orthorhombic AlB$_3$N$_2$P$_2$ [Imm2] by PBE+D3(BJ) => lattice constant a 2.984 Å, lattice constant b 15.05 Å, lattice constant c 5.005 Å, density 2.208 g/cm³, mean distance to the nearest neighbour 1.703 Å
MoSTe [P-3m1] by HSE06 => computed smallest direct gap 1.874 eV
orthorhombic Nb$_3$HfSi$_4$ [Pmmn] by PET-OMAD-S (machine-learned potential) (remark: without LO-TO splitting) => highest zone-center phonon frequency 390 cm-1
Sn4S2SeTe [Pm] by PBE0@PBE => computed band gap 1.42 eV
hexagonal AlTi$_4$C$_2$As [P$\bar{6}$m2] by PBEsol => formation energy -0.87 eV/atom
InCuO [P-42m] by PBEsol => density of states within about 0.4 eV of the Fermi level 0.392 states/eV per atom
Sb$_2$Te$_3$, two-dimensional crystal by HSE06@PBE => electron affinity 4.17 eV
orthorhombic AlB$_2$N$_3$ [Amm2] by rev-vdW-DF2 => mean electron effective mass 0.49 m_e
monoclinic Hf$_5$C$_2$N$_3$ [C2/m], -4.5% biaxial strain in the (001) plane by LDA (VWN) => computed band gap 0.00 eV
rhombohedral Ni$_3$Co$_3$FeMn [R$\bar{3}$m], -1.5% biaxial strain in the (0001) plane by MACE-MPA-0 (machine-learned potential) => volume 11.0 Å³/atom
Ti2TaWCo8 [R3m], +2% biaxial strain in the (0001) plane, other dimensions held by PBE => mean distance to the nearest neighbour 2.484 Å, shortest distance from Ta to its first shell of neighbours 2.745 Å, longest distance from Ta to its first shell of neighbours 2.974 Å
trigonal Te$_2$SeO$_9$ [P$\bar{3}$m1], at 16 GPa by PBE (remark: doubtful) => volume 12.3 Å³/atom
cubic WBa$_3$S$_6$ [Fm$\bar{3}$m], at 1.5 GPa by PBEsol => volume 27.3 Å³/atom
tetragonal AlCo$_3$Pd$_3$Fe [P$\bar{4}$m2] by optB86b-vdW => density of states within about 0.2 eV of the Fermi level 0.926 states/eV per atom, spin polarisation near the Fermi level -57.26 %, largest spin moment on one atom 2.929 μB
alpha-Si$_3$N$_4$, -1.5% biaxial strain in the (10-10) plane, other dimensions held by HSE06@PBE => computed smallest direct gap 6.123 eV; vs experiment: unstrained Si3N4 (P31c): optical gap 5.6 eV (powder, diffuse reflectance edge)
rhombohedral PbCdSSe [R3m], +1% biaxial strain in the (11-20) plane by PBEsol => mean electron effective mass 0.21 m_e
4Hb-TaS$_2$ by LDA => density of states within about 0.4 eV of the Fermi level 0.500 states/eV per atom
monoclinic AlIn$_5$N$_4$P$_2$ [Cm], +1.2% uniaxial strain along [100] by PBE => volume 18.0 Å³/atom
high quartz (SiO$_2$) by PBE => bulk modulus 135 GPa; vs experiment: bulk modulus 54 GPa (high quartz, high-temperature phase)
YNbO4 [P21/c] by r²SCAN => hole mass (harmonic mean over directions) 3.653 m_e
monoclinic ordered Zr$_{0.25}$Ti$_{0.75}$Si [Pm] by PBEsol => lattice constant a 5.056 Å, lattice constant b 3.662 Å, lattice constant c 6.594 Å, density 4.722 g/cm³, mean distance to the nearest neighbour 2.498 Å, β of the conventional cell 90.67 °
Pb2SeTe [C2/m] by HSE06@PBE => computed band gap 1.07 eV; vs experiment: PbSe0.5Te0.5 (alloy, Fm-3m): band gap 0.3 eV (300 K, optical gap)
tetragonal Ta$_2$MgO$_6$ [P$\bar{4}$2$_1$m] by HSE06@PBE => computed smallest direct gap 5.247 eV; vs experiment: Ta2MgO6 (P42/mnm): band gap 4.28 eV (absorption edge in optical transmission)
wurtzite CdTe [P63mc] by r²SCAN (remark: without LO-TO splitting) => highest zone-center phonon frequency 142 cm-1; vs experiment: CdTe (F-43m): highest zone-centre phonon 141 cm⁻¹ (Raman scattering)
tetragonal TiSnMg$_2$O$_6$ [P4/mmm], at 3 GPa by PBE+U => computed smallest direct gap 1.409 eV
tetragonal ordered FeS$_{0.75}$Te$_{0.25}$ [P4mm], +3% biaxial strain in the (001) plane, other dimensions held by vdW-DF (remark: doubtful) => density of states within about 0.2 eV of the Fermi level 0.615 states/eV per atom
trigonal Pr$_2$CN$_2$O$_2$ [P$\bar{3}$m1], -0.75% uniaxial strain along [11-20] by PBEsol => mean transverse strain 0.240 %
rhombohedral HfLi$_8$O$_6$ [R$\bar{3}$] by mBJ => computed smallest direct gap 7.543 eV
layered TiLiO$_2$, +0.8% uniaxial strain along [1-100] by PBE => density of states at the Fermi level 0.429 states/eV per atom, mean Fermi velocity 4.035 10⁵ m/s, energy relative to the unstrained cell 0.640 meV/atom, uniaxial stress, positive in tension 1.999 GPa
monoclinic InSb$_3$Se$_2$Te$_4$ [Pm] by PET-MAD-S 1.6+D3(BJ) (machine-learned potential) => lowest optical phonon at the zone centre (negative if imaginary) 41.31 cm⁻¹
cubic HfSrSe$_3$ [Pm$\bar{3}$m] by LAK => lowest optical phonon at the zone centre (negative if imaginary) -68.50 cm⁻¹
trigonal Nb$_3$ZrHf$_2$N$_6$ [P3m1], +1% biaxial strain in the (0001) plane by WC => computed band gap 0.00 eV